{"formula": "Nb2PtAl3", "sg": "R-3m", "xc": "WC", "density of states within about 0.2 eV of the Fermi level [states/eV per atom]": 0.497}
{"formula": "Al4BaO7", "sg": "No. 15", "case": "+3.6% [001] uniaxial strain, lateral dimensions fixed", "xc": "DFT (r2SCAN)", "uniaxial stress, positive in tension [GPa]": 7.011}
{"formula": "Sn2PTeSe3", "sg": "C2", "xc": "vdW-DF-C09", "density of states within about 0.4 eV of the Fermi level [states/eV per atom]": 0.358}
{"formula": "CaCd2P2", "sg": "P-3m1", "case": "+2% biaxial strain in the (0001) plane", "xc": "PET-MAD-S 1.6 (machine-learned potential)", "volume [Å³ per atom]": 23.0, "lab value": "unstrained CaCd2P2 (P-3m1): volume = 22.28 Å³/atom (diffraction)"}
{"formula": "CdBe4Se5", "sg": "No. 156", "xc": "GFN1-xTB (tight binding)", "bulk modulus [GPa]": 73}
{"formula": "AlCuLa", "sg": "No. 187", "xc": "rSCAN", "density of states within about 0.2 eV of the Fermi level [states/eV per atom]": 0.905, "mean Fermi velocity [10⁵ m/s]": 3.121}
{"formula": "Zn2Au2Sr", "sg": "No. 129", "xc": "MACE-MPA-0 (machine-learned potential)", "bulk modulus [GPa]": 57}
{"formula": "CuMn4Te8", "sg": "No. 216", "xc": "DFT (r2SCAN)", "density of states within about 0.4 eV of the Fermi level [states/eV per atom]": 0.413, "spin polarisation near the Fermi level [%]": 68.82, "shear modulus (Hill average) [GPa]": 17.29, "Young's modulus (Hill average) [GPa]": 45.23, "elastic constant C11 [GPa]": 60.20, "elastic constant C12 [GPa]": 28.70}